MoMn2Ga in P4/mmm / PBEsol+DMFT / largest lasting moment of a d shell in the paramagnet 0.687 μB / largest instantaneous moment of a d shell 2.092 μB
Mo2RhPt in Pmm2, No. 25, neutral platinum-on-rhodium antisite, calculated in a cell of 32 atoms / GGA-PBEsol / density of states within about 0.4 eV of the Fermi level 0.622 states/eV per atom
ordered NaNbSe1.5S0.5 in P3m1, No. 156, neutral hydrogen interstitial, calculated in a cell of 32 atoms / r²SCAN / computed widest gap near the Fermi level 0.521 eV / computed gap between filled and empty levels 0.000 eV
NaAgTl2F6 in R3, No. 146, chlorine substituting for fluorine (2-fold site), 1 of 18 replaced / HSE / lattice constant a 6.304 Å / lattice constant c 16.12 Å / mean distance from the doped site to its 2 nearest neighbours 2.582 Å / change in volume per atom 3.176 %
La2BiFeO6 in R3, No. 146, neutral copper interstitial, calculated in a cell of 30 atoms / r2SCAN+rVV10 / net spin moment of the cell 14 μB / largest spin moment on one atom 4.035 μB
ZnV2O6 in C2, No. 5, magnesium substituting for vanadium, 1 of 8 replaced / HSE (remark: doubtful) / computed widest gap near the Fermi level 1.452 eV [experiment: undoped ZnV2O6 (C2/m): band gap 2.09 eV (powder, diffuse reflectance)]
La2Ir4ZnGe3 in P-4m2, No. 115, neutral nitrogen interstitial, 30-atom simulation cell, with respect to the elemental phases / r²SCAN / formation energy 0.89 eV
LiRh4GaO8 in F-43m, neutral Rh-on-Ga antisite, 56-atom cell, from the pure elements / rev-vdW-DF2 (remark: doubtful: it includes the strain energy of another functional's geometry) / formation energy 4.10 eV
NbSe2IBr in P-1, No. 2, two-dimensional crystal, thickness 1 layer / rVV10 / cleavage energy 0.32 J/m2
Ti5In4, (110) film, about 7 Å thick, with Pb for the outermost In / PBEsol+DMFT / computed band gap 0.00 eV
Ag2GaAl4 in R-3m, No. 166, lead substituting for silver, 1 of 8 replaced / r2SCAN+SOC (remark: doubtful: it includes the strain energy of another functional's geometry) / substitution energy 1.58 eV
YbFe2Ge2(100) surface in I4/mmm, No. 139, thickness t = 3.9 Å / SevenNet-l3i5 (machine-learned potential) / surface energy 1.24 J/m2
TaPd6Cu5(010) surface in Cmmm, No. 65, thickness t = 17.6 Å / optB88-vdW / computed band gap 0.00 eV
alpha-PbO2-type SnO2, iridium substituting for tin, 1 of 8 replaced / r2SCAN+D3(BJ)-ATM / net spin moment of the cell 1 μB / largest spin moment on one atom 0.551 μB
HfWSi2C4 in P3m1, No. 156 / GGA-PBEsol (remark: without LO-TO splitting) / highest zone-center phonon 748 cm-1
NbGe2 in P3_212, No. 153 / HSE12 / density of states within about 0.4 eV of the Fermi level 0.271 states/eV per atom
In5N2PAs2 in Imm2, neutral In vacancy (next to 3 N), 30-atom cell, from the pure elements / r2SCAN+D3(BJ) / formation energy 4.61 eV
MgAgCu2, film with its surfaces parallel to the (100) planes, t_film ≈ 10 Å, surface ∥ parent {110}_tet, In replacing the outermost Ag / GGA-PBEsol / computed band gap 0.00 eV
Ag2CuAl2 in R-3m, (10-11) surface, 4.9 Å film / LDA / density of states within about 0.2 eV of the Fermi level 0.460 states/eV per atom
TiAg2Al(110) surface in P4/mmm, No. 123, thickness t = 8.4 Å / GGA-PBEsol / surface energy 1.41 J/m2
ZrNbCN in P3m1, No. 156 / rev-vdW-DF2 (remark: doubtful: it includes the strain energy of another functional's geometry) / formation energy -1.20 eV/atom
Mg2ZnS2Se in Cmc2_1, No. 36 / HSE / computed widest gap near the Fermi level 3.780 eV / computed gap between filled and empty levels 3.780 eV
HfTaS2Se2 in C2/m, No. 12, bromine substituting for sulfur, 1 of 12 replaced / mBEEF / density of states within about 0.4 eV of the Fermi level 0.302 states/eV per atom
YInSe3 in R3c, (11-20) surface, 3.5 Å film / vdW-DF-C09 / ionization potential 4.50 eV
wurtzite AlN in P63mc, Nb substituting for Al, 1 in 24 / GGA-PBEsol / net spin moment of the cell 2 μB
Ag2AlBSe4(100) surface in I-4, No. 82, thickness t = 8.6 Å / HSE03 / computed band gap 1.59 eV
CoPt2(110) surface in I4/mmm, No. 139, thickness t = 7.6 Å / HSE03 (remark: doubtful: it includes the strain energy of another functional's geometry) / surface energy 1.99 J/m2
Pd5Pt3Zn3 in Cm, No. 8 / r²SCAN / density 13.49 g/cm³ / mean distance to the nearest neighbour 2.688 Å / lattice constant a 8.631 Å / lattice constant b 3.862 Å / lattice constant c 10.12 Å / β of the conventional cell 106.5 °
Sr3Sc2Cu2O5Se2 in I4/mmm, neutral Cu vacancy, 28-atom cell, from the pure elements / SevenNet-l3i5 (machine-learned potential) / formation energy -0.19 eV
Mn2FeCo7 in P1, No. 1 / GGA-PBEsol / density of states within about 0.4 eV of the Fermi level 1.343 states/eV per atom / spin polarisation near the Fermi level -27.82 % / largest spin moment on one atom 2.571 μB / energy of mixing from MnFe4 and MnCo4 in the C2/m structure -7.169 meV/atom
Ta5Ru6Cu in Immm, No. 71 / SOGGA / density of states within about 0.4 eV of the Fermi level 0.763 states/eV per atom
La2AgCu in Pmn2_1, No. 31 / SevenNet-0 (machine-learned potential) (remark: doubtful: it relaxed to a cell whose proportions differ from the given one's by over 8%) / lowest optical phonon at the zone centre (negative if imaginary) 40.14 cm⁻¹